Simulation summary

Compound; Symmetry; System; Method; Remark; Result; experimental value
tetragonal perovskite PbTiO3; -; neutral missing lead atom (VPb), in-plane strain: +2% biaxial, plane: (001), cell size: 40 atoms, μ_i = μ_i(pure element); AM05; doubtful: it includes the strain energy of another functional's geometry; formation energy 4.34 eV; -
YNiO3; Pnma; neutral missing oxygen atom (VO) (5-fold site), supercell size: 40 atoms; DFT-PBE; doubtful; net spin moment of the cell 8 μB; -
MoTeSe; -; sheet; DFT-PBE; -; "mean distance to the nearest neighbour 2.608 Å; height between the outermost atoms 3.772 Å; lattice constant a 5.939 Å; mean distance from Te to its 3 nearest neighbours 2.733 Å; mean distance from Se to its 3 nearest neighbours 2.548 Å"; -
Nb6InSn; Pm-3; neutral missing indium atom (VIn), supercell size: 32 atoms; DFT-PBE; doubtful: the average over energy may be far from the value at the Fermi level itself, and can even change the other way; density of states within about 0.4 eV of the Fermi level 1.289 states/eV per atom; -
CoRu; P4/mmm; (110) surface, 3.6 Å film; DFT-PBE; -; "density of states within about 0.2 eV of the Fermi level 1.833 states/eV per atom; spin polarisation near the Fermi level -21.55 %"; -
IrCoSi2; P21; (001) slab, 13.9 Å thick film; DFT (LDA); doubtful: it includes the strain energy of another functional's geometry; surface energy 1.93 J/m²; -
AgReO4; I41/a; (001) surface, 5.8 Å film; DFT-r2SCAN; -; surface energy 0.27 J/m²; -
ordered In0.75Ga0.25Se0.75S0.25; Pm; -; DFT (LDA); doubtful: the gap is so narrow that the bands may be inverted; hole mass (harmonic mean over directions) 0.079 m_e; -
ordered Zr0.5Ti0.5Ge0.5Si1.5; C2; -; SevenNet-l3i5 (machine-learned potential); -; "shear modulus (Hill average) 62.76 GPa; Young's modulus (Hill average) 158.8 GPa; Poisson's ratio (Hill average) 0.265; longitudinal speed of sound in a polycrystal 6.149 km/s; transverse speed of sound in a polycrystal 3.478 km/s; elastic Debye temperature 459.0 K"; -
Zr2NbMoN4; Pmm2; neutral zirconium-on-niobium antisite (ZrNb), supercell size: 32 atoms; DFT-r2SCAN; -; density of states within about 0.4 eV of the Fermi level 0.370 states/eV per atom; -
Sc2InN3; I4/mmm; neutral missing scandium atom (VSc), pure-element reservoirs, 30-atom supercell; DFT-PBEsol; doubtful: it includes the strain energy of another functional's geometry; formation energy 9.28 eV; -
PtNi3; Cmmm; nickel-site copper (CuNi) (next to 8 Ni and 4 Pt), 8.33% Cu substitution; DFT-PBEsol; -; "lattice constant a 5.101 Å; lattice constant b 7.095 Å; lattice constant c 2.609 Å; mean distance from the doped site to its 12 nearest neighbours 2.568 Å; change in volume per atom 0.419 %"; -
rhombohedral WS2; -; 2D slab, number of layers: 3; r2SCAN+D3(BJ); doubtful; ionization potential 5.28 eV; WS2 (R3m): ionisation energy = 5.74 eV (film, 1 layer)
ordered Hf0.75Zr0.25C; R-3m; hafnium-site niobium (NbHf) (site 2 of 2), site fraction 1/12; MACE-MPA-0 (machine-learned potential); -; substitution energy 0.87 eV; -
InGa5P6; Cm; -; DFT-PBEsol; -; "lattice constant a 6.748 Å; lattice constant b 11.69 Å; lattice constant c 6.748 Å"; -
Y3Al2InN6; P3m1; -; DFT-PBE; -; mean electron effective mass 0.23 electron masses; -
alpha-CsPbI3; -; -; DFT-r2SCAN; -; volume 50.9 Å³ per atom; CsPbI3 (Pnma): volume = 44.51 Å³/atom (295 K, diffraction)
InGaPSb; Cm; -; DFT-r2SCAN; -; volume 27.3 Å³ per atom; -
CdInAlO4; R3m; (11-20) slab, 8.3 Å thick film; DFT-PBEsol; -; ionization potential 5.93 eV; -
Sb2Ge3O9; P63/m; -; rev-vdW-DF2; -; mean electron effective mass 1.01 electron masses; -
GeSb2Te4; R3m; tellurium-site iodine (ITe) (next to 3 Sb), site fraction 1/16; DFT-PBE; -; substitution energy 0.26 eV; -
MgO; I4/mmm; neutral lithium interstitial defect (Li_{i}), (001)-oriented, in-plane biaxial strain of -1.2%, supercell size 32 atoms; DFT-PBE; -; "computed widest gap near the Fermi level 4.604 eV; computed gap between filled and empty levels 0.000 eV"; undoped MgO (Fm-3m): band gap = 7.6 eV
Bi3SbSe4Te2; -; 2D slab; DFT-PBE; -; energy of mixing from Bi2Se2Te and Sb2Se2Te as such sheets 0.432 meV/atom; -
Al2S3; R-3c; neutral S interstitial, 30-atom cell, S-rich; DFT-PBEsol; -; formation energy 2.68 eV; -